Task: estimate the LDA result for a two-dimensional (2D) nanosheet of IrSnS₄ in C2/m, monoclinic (1-layer).
Answer: workfunction 6.46 eV

Q: What does PBEsol give for a neutral Pb vacancy defect (VPb) in a sheet of BaPbI (supercell of 24 atoms) (remark: doubtful)?
A: The workfunction is 4.82 eV.

Q: What does HSE06 give for the (110) surface of MoCo2Al in Fm-3m (10.3 Å film) (remark: doubtful)?
A: The workfunction is 4.92 eV.

Q: What does PBEsol give for the (11-20) facet of ordered HfAs₀.₅P₀.₅ in P6₃/mmc, hexagonal (9.2 Å slab)?
A: The workfunction is 4.01 eV.

Task: estimate the r²SCAN result for the (010) facet of Ag₂CuZn₃ in Cmmm, orthorhombic (19.0 Å slab).
Answer: workfunction 4.67 eV

Task: estimate the PBEsol result for the (001) facet of La₃GeS₂ in Immm, orthorhombic (12.5 Å slab).
Answer: workfunction 2.30 eV

Q: What does r²SCAN give for the (001) surface of Nb2W in I4/mmm (14.6 Å film)?
A: The workfunction is 3.88 eV.

Q: What does vdW-DF3-opt2 give for the (110) facet of Ru₂NiCu in P4/mmm, tetragonal (9.0 Å slab)?
A: The workfunction is 5.12 eV.

Task: estimate the LDA result for the (110) surface of Ag3Cu2 in P4mm (4.0 Å film).
Answer: workfunction 4.95 eV

Task: estimate the PBEsol result for the (101) facet of ZrAuGe₂ in P4/nmm, tetragonal (14.4 Å slab).
Answer: workfunction 4.84 eV

Task: estimate the HSE06 result for the (100) facet of CaMg₂Cu₄ in I4/mmm, tetragonal (13.1 Å slab).
Answer: workfunction 3.83 eV

Task: estimate the rev-vdW-DF2 result for a two-dimensional (2D) nanosheet of 4Ha-tantalum diselenide (1-layer).
Answer: workfunction 5.62 eV
Experiment gives TaSe2 (P63/mmc) a work function of 5.5 eV (film, 4 layers, in-situ ultraviolet photoemission).

Q: What does AM05 give for the (001) facet of Au₂Cu in I4/mmm, tetragonal (16.5 Å slab)?
A: The workfunction is 4.88 eV.

Q: What does LDA give for the (010) surface of PdGa3Sn in P21/m (5.8 Å film)?
A: The workfunction is 4.47 eV.

Task: estimate the PBEsol result for the (110) facet of IrCoGe₂ in P4/mmm, tetragonal (6.2 Å slab).
Answer: workfunction 4.89 eV

Q: What does r²SCAN give for the (001) surface of Au3Ag4Sn2 in C2/m (16.7 Å film)?
A: The workfunction is 4.59 eV.